DFT results

## nitrogen (P63/mmc)
BEEF-vdW results
computed minimum direct band gap: 7.012 eV
lab value: N2 (Pa-3): optical gap = 8.5 eV (film, 6 K, VUV absorption)

## LiH4WNS4 (I-4)
SCAN+rVV10 results
formation enthalpy: -0.65 eV per atom

## HgMg3TeSe3 (Amm2)
HSE06 results
computed E_gap: 1.61 eV

## PdCu4 (I4/m), +0.75% uniaxial strain along [001]
PBEsol results
volume per atom: 12.0 Å³/atom
lab value: unstrained PdCu4 (P42/m): volume = 12.44 Å³/atom (diffraction)

## copper(III) fluoride (P6322), -3% biaxial strain in the (10-10) plane, other dimensions held
BLYP+D3(BJ) results
wavenumber of the lowest-lying optical phonon at the Brillouin zone centre (negative if imaginary): 154.7 cm⁻¹

## Mo3Rh2Cu3 (Amm2)
r2SCAN results
remark: doubtful: it includes the strain energy of another functional's geometry
formation enthalpy: 0.19 eV per atom

## NaCuS (F-43m)
HSE06 results
formation enthalpy: -0.59 eV per atom

## GaAlNP (Pmc21)
r2SCAN results
computed E_gap: 0.58 eV

## Y3PdAg2 (P4/mmm)
PBEsol results
wavenumber of the lowest-lying optical phonon at the Brillouin zone centre (negative if imaginary): 59.77 cm⁻¹

## MgCd2HgSe4 (Amm2)
PBEsol results
volume per atom: 27.8 Å³/atom

## SrYPb4 (I-4m2)
r2SCAN+SOC results
volume per atom: 33.2 Å³/atom

## Y2ScPt6Pd3 (C2/m), +1.5% biaxial strain in the (010) plane
HSE06 results
computed E_gap: 0.00 eV

## Zn2NiSi (P63/mmc)
MACE-MPA-0 (machine-learned potential) results
wavenumber of the lowest-lying optical phonon at the Brillouin zone centre (negative if imaginary): 83.42 cm⁻¹

## Ba2Zn (Amm2)
HISS results
density of states within about 0.2 eV of the Fermi energy: 0.768 states/eV per atom
mean Fermi velocity ⟨vF⟩: 3.536 10⁵ m/s

## Ti2TaPd (P4/mmm)
PBEsol results
remark: without LO-TO splitting
highest phonon wavenumber at q = 0 (without LO–TO splitting): 270 cm⁻¹

## Sn5GeSi3C (Cm), at 1.5 GPa
SG4 results
density of states within about 0.2 eV of the Fermi energy: 0.068 states/eV per atom

## KO2Cl (Cmcm)
HSE06 results
computed minimum direct band gap: 4.775 eV

## NbMo7 (Cmmm)
PBEsol results
wavenumber of the lowest-lying optical phonon at the Brillouin zone centre (negative if imaginary): 161.1 cm⁻¹
electron-phonon coupling constant λ: 0.343
electron MFP at room temperature: 14.94 nm

## TiIr2In (Fm-3m)
RPA@r2SCAN results
formation enthalpy: -0.54 eV per atom

## Mn2CoIn (F-43m), -0.5% biaxial strain in the (111) plane
r2SCAN results
remark: not the ground state
net magnetization: 2.09 μ_B/atom
lab value: unstrained Mn2CoIn (F-43m): saturation moment per atom = 0.475 μB (polycrystal, 5 K, SQUID)

## strontium hexafluorozirconate (Cmme)
PBEsol results
computed minimum direct band gap: 6.538 eV

## Cu2SnSiS4 (I-42m)
HISS results
computed E_gap: 1.44 eV

## Cd3Hg2Zn3S8 (P3m1), -3% biaxial strain in the (0001) plane, other dimensions held
PBEsol results
computed minimum direct band gap: 0.569 eV

## BaSrNb2O6 (Fm-3m)
LDA results
volume per atom: 12.8 Å³/atom

## Sn3S2Se4 (P3m1)
SevenNet-l3i5+D3(BJ) (machine-learned potential) results
polycrystalline shear modulus in the Voigt-Reuss-Hill approximation: 15.72 GPa
polycrystalline Young's modulus (Hill): 40.12 GPa
second-order elastic constant C11: 90.80 GPa
second-order elastic constant C12: 36.41 GPa
second-order elastic constant C13: 13.97 GPa
second-order elastic constant C33: 24.37 GPa

## TlCl2Br (Cm), at 3 GPa
PBEsol+D3(BJ) results
volume per atom: 24.4 Å³/atom

## Sc2PdCu (P4/mmm)
HSE06 results
computed E_gap: 0.00 eV

## Nb3WO6 (R3)
r2SCAN results
density of states within about 0.4 eV of the Fermi energy: 0.613 states/eV per atom

## Cd2SiO4 (I-42d), on the lattice of Zn2SiO4
HSE06 results
computed E_gap: 3.48 eV

## Sc3In2YN6 (P-3m1)
HISS results
computed minimum direct band gap: 3.095 eV

## stannite Cu2HgSnSe4 (I-42m)
HISS results
computed minimum direct band gap: 0.802 eV
lab value: band gap = 0.17 eV (stannite, 300 K, direct)

## Ca2Sn3O8 (C2/m), +2% uniaxial strain along [010]
r2SCAN+D3(BJ) results
orientationally averaged electronic relative permittivity εr,∞: 3.460
directionally averaged long-wavelength refractive index: 1.860